First-principles data

Ba2 Fe3 Nd1 O7 (#69) was studied in PBE+U, where its average volume per atom equals 14.7 Å³ per atom.

Within PBEsol, cesium sodium indium chloride (Cs2NaInCl6) (#225) is found to have an average volume per atom of 28.9 Å³ per atom.

N5 Nb3 Ru2 (#166) (at 12 GPa) was studied in PET-OMat-S (machine-learned potential), where its average volume per atom equals 10.1 Å³ per atom.

In the lab, Mn (I-43m) shows a volume of 12.20 Å³/atom (diffraction). Within PET-OMat-S (machine-learned potential), Mn (Im-3m) (remark: not the ground state) is found to have an average volume per atom of 11.3 Å³ per atom.

As measured, unstrained InSb (F-43m) has a volume of 33.98 Å³/atom (diffraction). Within r²SCAN, zinc-blende indium antimonide (biaxially strained by +3% in the (001) plane) is found to have an average volume per atom of 36.2 Å³ per atom.

Within SevenNet-l3i5 (machine-learned potential), AuNiB (Pmn21) (remark: doubtful: it relaxed to a cell whose proportions differ from the given one's by over 8%) is found to have an average volume per atom of 12.2 Å³ per atom.

Within PBE, Ag1 Bi1 O2 (#99) (at 6 GPa) is found to have an average volume per atom of 14.8 Å³ per atom.

Within PET-OMAD-S (machine-learned potential), L12 Ni3Ge (at 8 GPa) is found to have an average volume per atom of 10.5 Å³ per atom.

Within LDA, Sb3As (R-3m) (+3% biaxial strain in the (0001) plane) is found to have an average volume per atom of 28.3 Å³ per atom.

Within PBE, Cd1 O2 Zn1 (#156) (biaxially strained by +1% in the (0001) plane) is found to have an average volume per atom of 14.8 Å³ per atom.

C1 N2 Nb2 Ta1 (#12) was studied in PBE, where its average volume per atom equals 11.0 Å³ per atom.

Within PBE, Ga4PAs2Sb (Pm) (-1.2% biaxial strain in the (001) plane) is found to have an average volume per atom of 24.0 Å³ per atom.

I1 Li1 O6 Pb2 (#225) (biaxially strained by +1.5% in the (111) plane) was studied in PET-MAD-S 1.6 (machine-learned potential), where its average volume per atom equals 13.1 Å³ per atom.

B2 ruthenium monosilicide was studied in PBE, where its average volume per atom equals 12.7 Å³ per atom.

Within TPSS, Pd5 Si6 (#15) (at 6 GPa) is found to have an average volume per atom of 14.0 Å³ per atom.

Within PET-OMat-S (machine-learned potential), Ag2 Nb1 Zr1 (#38) is found to have an average volume per atom of 18.8 Å³ per atom.